Calculated properties

1. AlGaNP in Pm, 3 + 3 superlattice: DFT-PBE average Al nearest-neighbor distance 1.963 angstrom, average Ga nearest-neighbor distance 2.061 angstrom
2. HfGeSi2O8 in Imm2, 1 + 1 superlattice: DFT-PBEsol ΔHf -2.64 eV/atom
3. ZrTiNb2Si4 in Pmmn, 2 + 2 superlattice: DFT-PBE electronic DOS in a window of about ±0.4 eV centered on the Fermi energy 0.494 states/eV per atom
4. 4H-ZnS in P63mc: AM05 reciprocal of the direction-averaged inverse hole effective mass 0.406 mₑ; vs experiment: ZnS (phase not stated): hole mass = 0.58 m_e (300 K, zincblende and wurtzite not distinguished)
5. face-centered cubic rhodium: DFT (r2SCAN) electronic DOS in a window of about ±0.4 eV centered on the Fermi energy 1.373 states/eV per atom
6. SnSiO4 in I-4: DFT-PBE ΔHf -2.05 eV/atom
7. Fe4CoNiPt2 in Pmmm, 1 + 1 superlattice: DFT-PBEsol volume per atom 12.2 Å^3/atom
8. titanium aluminide in P-6m2, 1 + 1 superlattice: DFT-PBEsol (remark: doubtful: the average over energy may be far from the value at the Fermi level itself, and can even change the other way) electronic DOS in a window of about ±0.4 eV centered on the Fermi energy 1.069 states/eV per atom
9. HfZrCl8 in P-1, 2 + 2 superlattice: PBE+D3(BJ) volume per atom 27.4 Å^3/atom
10. WTe2, sheet, two layers, parallel, Te over Te: HSE06@PBE EA 3.23 eV
11. Ag4CoCuSn2 in Pm, 1 + 1 superlattice: DFT (LDA) magnetic moment per atom 0.00 μB/atom
12. ZrNBr, sheet, two layers, parallel, Br over Zr: DFT (LDA) EA 4.92 eV
13. hexagonal lanthanum chloride: HSE06@PBE computed energy gap 6.60 eV; vs experiment: optical gap = 6.53 eV (10 K, luminescence excitation spectrum)
14. Co2PdPtNi2 in P3m1, 2 + 2 superlattice: PET-OMat-S (machine-learned potential) ΔHf 0.03 eV/atom
15. Mn2AsP in Pmc2_1, 1 + 1 superlattice: DFT-PBEsol density ρ 7.123 g/cm^3, mean nearest-neighbour (NN) spacing 2.280 angstrom, a-axis lattice constant 3.238 angstrom, lattice parameter b 5.896 angstrom, unit-cell parameter c 5.269 angstrom, mean P–neighbor distance (8 nearest neighbors) 2.458 angstrom
16. Janus SnSSe: PET-MAD-S 1.6+D3(BJ) (machine-learned potential) ΔHf -0.51 eV/atom